Computed values

| crystal | symmetry | system | functional | remark | result | measured |
|---|---|---|---|---|---|---|
| RbAlSbH | R3m | neutral H monovacancy, 32-atom cell, chemical potentials of the pure elements | r²SCAN+D3(BJ)-ATM | - | defect formation energy 1.1 eV | - |
| scandium hafnium silicide ScHf₂Si₂ | P4/mbm | - | LDA | - | electronic density of states near the Fermi level (within about 0.2 eV) 0.986 states/eV per atom | - |
| Hf2TaS2Se4 | P3m1 | neutral S vacancy (next to 3 Ta), 36-atom cell, from the pure elements | mBEEF | doubtful: it includes the strain energy of another functional's geometry | defect formation energy 1.8 eV | - |
| Sn₂Ge₃Si₇ | Pm | substitutional P impurity at the Ge site (site 2 of 3), substitution level 1/6 | r2SCAN | - | lattice parameter along the a axis 5.606 angstrom; length of lattice vector b 4.053 angstrom; unit cell dimension c 11.98 angstrom; avg. dopant–NN distance (4 neighbors) 2.376 angstrom; volume change per atom -1.032 % | - |
| La-Sc-Ga compound LaSc₂Ga₄ | Immm | - | r2SCAN | - | formation energy from the elements -0.7 eV atom⁻¹ | - |
| Pt-Pd compound Pt₅Pd₃ | P4/mmm | (110) face, film 9.8 angstroms in thickness | optB88-vdW | - | electronic density of states near the Fermi level (within about 0.2 eV) 1.824 states/eV per atom | - |
| Co-Pt-Cu compound CoPtCu₄ | P3̄m1 | (101̄0) face, film 6.7 angstroms in thickness | LDA | - | calculated energy band gap 0.0 eV | - |
| KNbO3 | Amm2 | Zr substituting for Nb, 1 in 8 | r2SCAN | doubtful: the moment doesn't fit the electron count, so bands are partly filled on this k-mesh | calculated largest energy gap near the Fermi level 2.557 eV; calculated energy of the lowest unoccupied state relative to the highest occupied state 0.000 eV | - |
| 4H-SiC | P6₃mc | substitutional Ge impurity at the Si site (site 2 of 2), substitution level 1/16 | RS-DDH | - | calculated largest energy gap near the Fermi level 3.218 eV; calculated energy of the lowest unoccupied state relative to the highest occupied state 3.218 eV | undoped SiC (4H, P63mc): band gap 3.3 eV |
| Ni-Au-In compound NiAu₂In | - | (100) film, ~8 Å thick ({110} of the parent tetragonal lattice) | HSEsol | doubtful | electronic density of states near the Fermi level (within about 0.2 eV) 0.330 states/eV per atom | - |
| Cr-Co compound CrCo₂ | Cmcm | (010) face, film 6.4 angstroms in thickness | r2SCAN | doubtful | calculated energy band gap 0.0 eV | - |
| Cd₂Zn₄S₃Se₃ | Cm | - | PBEsol | - | effective mass of electrons 0.11 m_0 | - |
| magnesium molybdenum nitride MgMoN₂ | P6₃/mmc | substitutional Ca impurity at the Mo site, substitution level 1/8 | r²SCAN50 | doubtful: the moment doesn't fit the electron count, so bands are partly filled on this k-mesh | calculated largest energy gap near the Fermi level 0.401 eV; calculated energy of the lowest unoccupied state relative to the highest occupied state 0.000 eV; cell spin magnetic moment 2.5 μ_B; maximum local spin moment 0.719 μ_B | - |
| Sc₄Ge₂Sb | I4̄2d | substitutional Si impurity at the Ge site, substitution level 1/8 | r2SCAN | - | lattice parameter along the a axis 8.451 angstrom; unit cell dimension c 8.303 angstrom; avg. dopant–NN distance (8 neighbors) 2.869 angstrom; volume change per atom -0.190 % | - |
| Au₂SiSb₅Se₆ | P1 | near configuration | r2SCAN | - | electronic density of states near the Fermi level (within about 0.4 eV) 0.321 states/eV per atom | - |
| strontium rhodium aluminum silicide SrRhAl₄Si₂ | P4/mmm | substitutional Tl impurity at the Al site, substitution level 1/16 | PET-OMAD-S (machine-learned potential) | - | substitution energy E_sub 1.4 eV | - |
| Pb₅MgSe₃S₃ | P4/mmm | - | PBEsol | doubtful: the gap is so narrow that the bands may be inverted | harmonic mean of the directional hole effective masses 0.118 m_0 | - |
| CsRbHOCl | Cm | (010) surface, 6.5 Å film | PBEsol | - | E_vac − E_VBM 4.4 eV | - |
| zirconium sulfide ZrS₂ | R3̄m | sheet, N = 2 layers | MS2 | - | E_vac − E_VBM 6.7 eV | ZrS2 (P-3m1): ionisation energy 6.9 eV (single crystal, (001) face, photoemission threshold) |
| pyrite-type PtP2 | Pa-3 | Te substituting for P, 1 in 32 | rSCAN | doubtful: it includes the strain energy of another functional's geometry | substitution energy E_sub 2.6 eV | - |
| Ba-Pd-Ga compound BaPdGa | P6₃/mmc | neutral O interstitial, 24-atom cell, chemical potentials of the pure elements | PBEsol | - | defect formation energy -3.5 eV | - |
| Rb₂TaSCl₅ | I4mm | neutral Cl monovacancy (5-fold site), 36-atom supercell | HSE06 | - | calculated largest energy gap near the Fermi level 2.917 eV; calculated energy of the lowest unoccupied state relative to the highest occupied state 0.252 eV; maximum local spin moment 0.539 μ_B | - |
| tungsten gallium aluminum germanide W₃GaAl₃Ge₂ | C2 | - | PET-OMat-S (machine-learned potential) | without LO-TO splitting | highest-frequency Γ mode without LO–TO splitting 363 cm^-1 | - |
| WCr2 | Fd-3m | neutral W vacancy, 24-atom cell, Cr-rich | AM05 | doubtful: it includes the strain energy of another functional's geometry | defect formation energy 4.1 eV | - |
| Ta3MoSi2 | Fmm2 | neutral H interstitial, 36-atom cell, from the pure elements | r²SCAN+SOC | doubtful: it includes the strain energy of another functional's geometry | defect formation energy -0.2 eV | - |
| wadsleyite (Mg2SiO4) | Imma | Ni substituting for Mg (site 2 of 3), 1 in 16 | DD-r²SCANH | - | calculated largest energy gap near the Fermi level 8.468 eV; calculated energy of the lowest unoccupied state relative to the highest occupied state 8.468 eV; cell spin magnetic moment 2 μ_B; maximum local spin moment 1.799 μ_B | undoped Mg2SiO4 (forsterite, Pnma): band gap 8.7 eV (300 K, normal-incidence specular reflectance) |
| Al2O3 | Cm | neutral Al vacancy, 30-atom cell | PBEsol+SOC | - | cell spin magnetic moment 2.999 μ_B; maximum local spin moment 0.807 μ_B; maximum absolute site-resolved orbital moment m_orb 0.005 μ_B | - |
| Zr-Pd-Bi compound ZrPd₁₂Bi₃ | P4/mmm | - | PBEsol | doubtful: the average over energy may be far from the value at the Fermi level itself, and can even change the other way | electronic density of states near the Fermi level (within about 0.4 eV) 0.522 states/eV per atom | - |
| YBO₂Se | Cmc2₁ | - | r2SCAN | - | calculated energy band gap 2.8 eV | band gap 3.45 eV (optical) |
| Y₂SiSe | I4₁/amd | - | PBEsol | - | K_0 77 GPa | - |
| VWGe4 | P4/mmm | (110) surface, 6.9 Å film | HSE06 | doubtful: it includes the strain energy of another functional's geometry | γ_surf 1.6 J/m² | - |
| Ti₃MoC₃N(112̄0) | R3m | film 7.6 angstroms in thickness | HSE12s | - | electronic density of states near the Fermi level (within about 0.2 eV) 0.269 states/eV per atom | - |